With DFT-HSE06, we obtain for orthorhombic magnesium silicon nitride (+2.4% strain applied along the [100] axis) a computed E_gap of 5.38 eV. Measurements on unstrained MgSiN2 (wurtzite-type superstructure, orthorhombic, Pna21) find a band gap of 5.6 eV (powder, X-ray absorption and emission spectroscopy). With LDA (VWN), we obtain for Mg₂Pd₃Zn (P4/mmm) a computed E_gap of 0.00 eV. Calculations on K₂NaBi (P6₃/mmc) ((0001) biaxial strain, ε∥ = -3%, ε⊥ = 0) with r²SCANh yield a computed E_gap of 0.75 eV. Calculations on EuAgBi (P6₃mc) with mBEEF yield a computed E_gap of 0.00 eV. With DFT-HSE06, we obtain for CuPt4 (I4/m) a computed E_gap of 0.00 eV. With WC, we obtain for ordered Hf₀.₅Ti₀.₅Mn₂ (F4̄3m) a computed E_gap of 0.00 eV. Calculations on Ta2O5 (Cmmm) (+2% biaxial strain in the (001) plane, other dimensions held) with DFT-HSE06 yield a computed E_gap of 3.57 eV. Experimentally, unstrained Ta2O5 (phase not stated) has a band gap of 4.0 eV. With WC, we obtain for ordered Ga₀.₂₅Al₀.₇₅N (C2/m) a computed E_gap of 3.17 eV. In experiments on Ga0.25Al0.75N (alloy, wurtzite, P63mc), the band gap is 5.25 eV (film, 300 K, deep-UV photoluminescence). Calculations on SrBi₂O₄ (R3̄m) (+4.5% strain applied along the [112̄0] axis) with HSE06+D3(BJ) yield a computed E_gap of 2.99 eV. With DFT-HSE06, we obtain for SrLaZnNbO₆ (P1) (remark: doubtful) a computed E_gap of 5.03 eV. Calculations on ordered Cd₀.₄Zn₀.₆Se₀.₆Te₀.₄ (R3m) (biaxially strained by -0.5% in the (112̄0) plane) with HISS+SOC yield a computed E_gap of 0.97 eV. Calculations on Al2Cu2S2TeSe (Cm) (on the lattice of Sc2Cu2S2TeSe) with GAM yield a computed E_gap of 0.87 eV.